Q: What does BEEF-vdW give for LuZrCu2Ga2 in P-6m2?
A: The electronic density of states near the Fermi level (within about 0.2 eV) is 0.664 states/eV per atom.

Task: estimate the SevenNet-0 (machine-learned potential) result for CsRb2BiF6 in R3, No. 146.
Answer: lowest zone-center optical phonon frequency (negative if imaginary) 50.24 cm⁻¹

Q: What does HSE06 give for SrTiPt2In in I-4m2, No. 119?
A: The average volume per atom is 21.7 Å^3/atom.

Q: What does LDA give for Y3SbTe2 in Immm, No. 71?
A: The electronic density of states near the Fermi level (within about 0.2 eV) is 0.455 states/eV per atom.

Task: estimate the HSE06+BSE result for Li5AuO4 in C2/m, No. 12.
Answer: Eb (lowest direct exciton) 2.209 eV

Q: What does GFN1-xTB (tight binding) give for Nb4Se7S in P3m1 (remark: doubtful: it relaxed to a cell whose proportions differ from the given one's by over 8%)?
A: The average volume per atom is 17.1 Å^3/atom.

Task: estimate the r2SCAN result for CaLuS2 in P63/mmc.
Answer: average volume per atom 21.1 Å^3/atom

Task: estimate the rVV10 result for Pt3TeSSe4 in P3m1, No. 156.
Answer: electronic density of states near the Fermi level (within about 0.2 eV) 0.316 states/eV per atom, arithmetic mean of the Voigt and Reuss shear moduli 29.83 GPa, Hill Young's modulus EH 75.64 GPa, elastic stiffness constant C11 154.6 GPa, elastic stiffness constant C12 52.66 GPa and elastic stiffness constant C13 36.28 GPa

Task: estimate the r2SCAN+SOC result for Ba2HfZrAu4Ga4 in Imm2 (remark: doubtful: it includes the strain energy of another functional's geometry).
Answer: ΔE_mix vs. P-6m2 BaHfAu2Ga2 and P-6m2 BaZrAu2Ga2 -0.021 meV atom⁻¹

Task: estimate the r2SCAN+rVV10 result for Ga2SSe2 in I4_1md, No. 109 (remark: doubtful).
Answer: average electron effective mass 0.24 m0

Task: estimate the r2SCAN result for SrPbF6 in P312, No. 149 (with the lattice vectors of SrSnF6).
Answer: lowest zone-center optical phonon frequency (negative if imaginary) 43.72 cm⁻¹, orientationally averaged electronic relative permittivity εr,∞ 2.185, isotropically averaged refractive index n(λ → ∞) 1.478 and optical birefringence (extraordinary minus ordinary) 0.022

Task: estimate the r2SCAN result for Fr2AgGaF6 in Fm-3m, No. 225 (-1.5% isotropic strain within the (111) plane).
Answer: lowest zone-center optical phonon frequency (negative if imaginary) 60.97 cm⁻¹

Task: estimate the MACE-MPA-0 (machine-learned potential) result for GeSiC in P3m1, No. 156 (uniaxially strained by -1% along [0001]).
Answer: lowest zone-center optical phonon frequency (negative if imaginary) 88.48 cm⁻¹

Q: What does PBEsol give for AlN (sheared by +0.75% between the [0001] and [1-100] axes)?
A: The computed band gap is 4.11 eV.
As measured, unstrained AlN (wurtzite, P63mc) has a band gap of 6.2 eV (300 K, direct).

Q: What does PBEsol give for Co3Ga2Ge in Cmmm (+3.6% shear strain between [100] and [001])?
A: The lowest zone-center optical phonon frequency (negative if imaginary) is 97.60 cm⁻¹.

Q: What does PBEsol give for NaAgYInI6 in R3, No. 146 (+2% (0001) biaxial strain, out-of-plane dimension fixed)?
A: The lowest zone-center optical phonon frequency (negative if imaginary) is 28.33 cm⁻¹.

Task: estimate the rVV10 result for Al2Sn4O11 in P-1, No. 2.
Answer: arithmetic mean of the Voigt and Reuss shear moduli 59.83 GPa, Hill Young's modulus EH 155.8 GPa and Poisson's ratio (Voigt–Reuss–Hill average) 0.302

Q: What does HSE06 give for ordered HgSn0.5Si0.5As2 in I-4, No. 82?
A: The average volume per atom is 26.2 Å^3/atom.

Q: What does SG4 give for HfPd5Zn in P4/mmm, No. 123?
A: The average volume per atom is 15.7 Å^3/atom.

Task: estimate the DD-r2SCANH result for AlGeO3 in P-31m, No. 162 (P = 2.5 GPa).
Answer: computed band gap 6.68 eV

Q: What does HSE06 give for h-BN-type MgO (-1.5% isotropic strain within the (11-20) plane)?
A: The computed band gap is 5.15 eV.
As measured, unstrained MgO (magnesia, Fm-3m) has a band gap of 7.8 eV.

Task: estimate the r2SCAN result for Cu2SnSb in R-3m, No. 166 (with the lattice vectors of Au2SnSb).
Answer: lowest zone-center optical phonon frequency (negative if imaginary) 27.21 cm⁻¹

Task: estimate the PBEsol result for Zn4OTeS2 in P-42m.
Answer: ΔE_mix vs. P-43m Zn4OS3 and P-43m Zn4OTe3 46.29 meV atom⁻¹

Task: estimate the r2SCAN+D3(BJ) result for CdP2 in Pna21 (-1.5% uniaxial strain along [010]) (remark: without LO-TO splitting).
Answer: ω_max(Γ) 472 cm⁻¹
Experiment gives unstrained CdP2 (P43212) a highest zone-centre phonon of 465.7 cm⁻¹ (single crystal, infrared reflectance).